DFT results

cubic Rb2LiTiF6 (Fm-3m, cubic) was studied in r²SCAN+U, where its cell volume per atom equals 14.1 A^3/atom.
Within DFT-PBE, cubic GdIr2 (Fd-3m, cubic) is found to have a formation energy per atom of -0.78 eV/atom. When it is measured, the formation enthalpy is -210 kJ/mol (powder, direct synthesis calorimetry).
Within DFT (r2SCAN), NaCuMn3Se4 (Pmm2) is found to have a maximum local moment m_max of 4.17 Bohr magnetons, a Js of 0.00 T and a magnetic energy difference ΔE = E_other − EFM (lowest-energy other order) of -206 meV per magnetic atom.
Within r²SCAN+rVV10, rhombohedral Rb2Ac3AsS4 (R-3m, rhombohedral) is found to have a formation energy per atom of -2.10 eV/atom.
Within DFT-PBE, ScCrV2O6 (C2/c) is found to have a maximum local moment m_max of 2.52 Bohr magnetons, a Js of 0.70 T and a magnetic energy difference ΔE = E_other − EFM (lowest-energy other order) of 17 meV per magnetic atom.
Cs2PdBr4 (Cmce) (species: Br, start: crystal) was studied in DFT (r2SCAN), where its ΔE for Br(s) release equals 0.82 eV per Br atom and its mass of bromine liberated in step 1 relative to initial sample mass equals 23.1 %.
orthorhombic CsAgMnF6 (Imma, orthorhombic) was studied in r²SCANh, where its maximum local moment m_max equals 2.83 Bohr magnetons, its Js equals 0.24 T and its magnetic energy difference ΔE = E_other − EFM (lowest-energy other order) equals 6 meV per magnetic atom.
tetragonal Sr2InPaO6 (I4/m, tetragonal) was studied in DFT-PBE, where its formation energy per atom equals -2.83 eV/atom.
YSbTe (P4/nmm) was studied in DFT (r2SCAN), where its density equals 6.61 g/cm3, its decomposition energy ΔEd (compound minus competing phases) equals -36 meV per atom, its cohesion energy equals 4.27 eV/atom and its DOS(EF) equals 0.16 per eV per atom.
monoclinic CoMoCl6 (C2, monoclinic) was studied in r²SCAN+U, where its density equals 2.99 g/cm3 and its decomposition energy ΔEd (compound minus competing phases) equals 3 meV per atom.
hexagonal ThS2 (P63mc, hexagonal) was studied in r²SCAN+rVV10, where its density equals 5.73 g/cm3, its decomposition energy ΔEd (compound minus competing phases) equals 192 meV per atom and its cohesion energy equals 6.33 eV/atom. Measurements on ThS2 (Pnma) find a density of 7.3 g/cm³ (pycnometry) and a cohesive energy of 6.15 eV per atom (heats of formation).
Within DFT-PBE, Ti2SF (P63/mmc) is found to have a cell volume per atom of 13.8 A^3/atom.
Within DFT (r2SCAN), the cubic Y3GaC(110) surface (Pm-3m, cubic) is found to have a surface formation energy of 1.27 J/m2.
orthorhombic KAgPdF4 (Pmmm, orthorhombic) (non-spin-polarized) was studied in DFT (r2SCAN), where its cell volume per atom equals 16.5 A^3/atom.
Within r²SCAN+U, triclinic CoF3 (P1, triclinic) is found to have a maximum local moment m_max of 3.12 Bohr magnetons, a Js of 0.00 T and a magnetic energy difference ΔE = E_other − EFM (lowest-energy other order) of -130 meV per magnetic atom. Experiment gives CoF3 (R-3c) an ordered moment of 4.4 μB (for Co, 4.2 K).
tetragonal La2Mn2O2S3 (I-4m2, tetragonal) was studied in DFT (r2SCAN), where its cell volume per atom equals 20.1 A^3/atom.